First-principles data

Y$_{4}$CuZn (P4/mmm, No. 123) by r2SCAN meta-GGA → volume per atom 26.0 Å³/atom
RuBi$_{2}$ (C2/m, No. 12) by vdW-DF3-opt1 → volume per atom 24.9 Å³/atom
Nb$_{4}$CrMoB$_{4}$ (P4/m, No. 83) by DFT (PBEsol) → volume per atom 11.6 Å³/atom
RhAuCu4 (Pmmm) by PET-OMat-S (machine-learned potential) → volume per atom 13.3 Å³/atom
Au$_{2}$BiSe (R$\bar{3}$m, No. 166) by vdW-DF3-opt2 → volume per atom 22.9 Å³/atom
Hf$_{2}$TaSe$_{3}$Te$_{3}$ (P3m1, No. 156) by r2SCAN+rVV10 → volume per atom 26.8 Å³/atom
perovskite-type Mn$_{4}$C, +2.4% uniaxial strain along [001] by r2SCAN meta-GGA (remark: doubtful) → volume per atom 12.4 Å³/atom
Rh$_{2}$Cu$_{7}$ (Fmmm, No. 69) by HISS → volume per atom 12.3 Å³/atom
monoclinic BaBiO3 (C2/m), -3% uniaxial strain along [001] by PET-OMat-S (machine-learned potential) → volume per atom 17.1 Å³/atom; vs observed: unstrained BaBiO3 (C2/m): volume 16.51 Å³/atom (diffraction)
C$_{8}$H$_{8}$Br$_{4}$ (P2$_{1}$/c, No. 14) by rVV10 → volume per atom 13.0 Å³/atom; vs observed: volume 13.40 Å³/atom (173 K, diffraction)
C$_{4}$H$_{6}$N$_{4}$O$_{4}$ (R$\bar{3}$, No. 148) by PBEsol+D3 → volume per atom 8.4 Å³/atom; vs observed: volume 9.41 Å³/atom (293 K, diffraction)
CdBH$_{5}$ (C2/c, No. 15), -1% biaxial strain in the (001) plane by DFT (PBEsol) → volume per atom 9.4 Å³/atom